Computed values

rhombohedral magnesium germanium nitride (R-3m, no. 166) by PBE+D3(BJ) => calculated maximum gap around the Fermi energy 2.456 eV, calculated occupied-unoccupied gap 2.456 eV; vs measured: MgGeN2 (Pna21): band gap 4.28 eV (film, optical transmittance)
monoclinic ordered MgGe0.5Si0.5N2 (Pc, no. 7), Bi replacing Ge, 1 in every 4 substituted by r2SCAN meta-GGA => net spin magnetic moment per cell 1 Bohr magnetons, highest spin magnetic moment among all atomic sites 0.218 Bohr magnetons
orthorhombic silver copper sulfide (010) surface (Pnma, no. 62), 7.9-Å-thick slab by r2SCAN meta-GGA => calculated Eg 1.8 eV; vs measured: bulk AgCuS (room-temperature orthorhombic (beta), Cmc21): band gap 0.9 eV (optical diffuse reflectance)
A15 triniobium tin, Sb replacing Sn, 25% Sb doping by GGA-PBE (remark: doubtful) => DOS within ~0.4 eV of EF 0.968 states/eV per atom
hexagonal Pb1 Si1 (11-20) surface (P6_3mc, no. 186), 8.8-Å-thick slab by GGA-PBE => valence band maximum below the vacuum level 4.6 eV
orthorhombic O4 Ti1 V1 (Cmmm, no. 65), Nb replacing Ti, 1 in every 4 substituted by GGA-PBE => cell parameter a 6.568 Å, b-axis length 6.575 Å, c-axis lattice parameter 2.938 Å, ⟨dNN⟩ (dopant site, 6-fold coordination) 1.994 Å, change in average atomic volume 1.839 %
trigonal ordered Ga0.5Al0.5N (P3m1, no. 156), C replacing N (next to 1 Al and 3 Ga), 1 in every 16 substituted by revPBE => calculated maximum gap around the Fermi energy 2.385 eV, calculated occupied-unoccupied gap 0.000 eV
monoclinic Cl8 Hg3 S2 Sb2 (C2/m, no. 12) by r2SCAN+D3(BJ) => V/N 27 Å3/atom
WC-type niobium nitride (11-20) surface, 4.4-Å-thick slab by rVV10 (remark: doubtful: it includes the strain energy of another functional's geometry) => E_surf 3.2 J/m2
trigonal F6 Fe1 Li1 Rb2 (11-20) surface (P-3m1, no. 164), 12.1-Å-thick slab by GGA-PBEsol => highest spin magnetic moment among all atomic sites 4.090 Bohr magnetons
cubic Al1 N4 Y3 (P-43m, no. 215), neutral F interstitial defect, 32-atom cell, chemical potentials of the pure elements by SevenNet-l3i5 (machine-learned potential) => formation enthalpy -4.7 eV
calcium carbide-I (110) surface (I4/mmm, no. 139), 16.2-Å-thick slab by r2SCAN meta-GGA => conduction band minimum below the vacuum level 3.4 eV